First-principles data

Crystal & Space group & System & measured & Functional & Result \\
\hline
K2MgZn2Se4 & C2/m & at 300 K & - & r2SCAN+rVV10 & lattice thermal conductivity 0.86 W/(m·K); k_L (no isotope scattering) 0.87 W/(m·K); lattice thermal conductivity κ_L for 100 nm grains 0.77 W/(m·K); thermal diffusivity of the lattice 0.53 mm²/s; isochoric volumetric heat capacity 1.62 MJ/(m³ K); heat-capacity-weighted mean anharmonic linewidth relative to frequency (%) 7.9 \\
Na2PdC2 & P-3m1 & - & smallest direct gap = 2.09 eV (powder, diffuse reflectance) & DFT-r2SCAN & r2SCAN band gap at 300 K 0.86 eV \\
Bi3ScS6 & R-3 & - & - & r2SCAN+rVV10 & average on-site harmonic force constant for bismuth 96 N/m; average on-site harmonic force constant for scandium 126 N/m; average on-site harmonic force constant for sulfur 90 N/m \\
Cu2GaAlSe4 & I-42m & - & - & DFT-r2SCAN & rms atomic displacement of copper per Cartesian direction at 0 K 0.053 Å; rms atomic displacement of gallium per Cartesian direction at 0 K 0.044 Å; rms atomic displacement of aluminum per Cartesian direction at 0 K 0.052 Å; rms atomic displacement of selenium per Cartesian direction at 0 K 0.042 Å \\
epsilon-Bi2O3 & - & hole-type charge carriers & - & r2SCAN + SOC & (S²σ/τ)_max at T = 300 K 6.3 ×10¹⁰ W/(m K² s); (S²σ/τ)_max at T = 600 K 15 ×10¹⁰ W/(m K² s); (S²σ/τ)_max at T = 900 K 20 ×10¹⁰ W/(m K² s) \\
HgGa4As4S & R3m & hole-type charge carriers & - & HSE06 + SOC & S (600 K, doping 1e+18 cm⁻³) 494 μV/K; S (600 K, doping 1e+19 cm⁻³) 304 μV/K; S (600 K, doping 1e+20 cm⁻³) 153 μV/K; S (600 K, doping 1e+21 cm⁻³) 71 μV/K \\
MgIn2SnO6 & R3 & - & - & DFT-r2SCAN & ω_LO,max 659 cm^-1 \\
Hf5Si3 & P63/mcm & - & - & PBEsol + SOC & λ_e-ph 0.27; relative contribution of the three lowest phonon branches to λ 9 %; superconducting critical temperature T_c 0.00 K; anisotropic superconducting transition temperature 0.00 K; phonon-enhanced Sommerfeld coefficient 9.3 mJ/(K² mol of formula units); electronic density of states N(E_F) for both spin directions 0.39 per eV per atom \\